Computed values

* Ti3VO8 (space group Cm), -2% biaxial strain in the (001) plane: DFT-PBEsol net magnetic moment 0.08 μB/atom
* Na2O (sodium oxide) (space group #224): MS2 volume 20.7 Å³/atom; vs measured: Na2O (Fm-3m): volume = 14.25 Å³/atom (diffraction)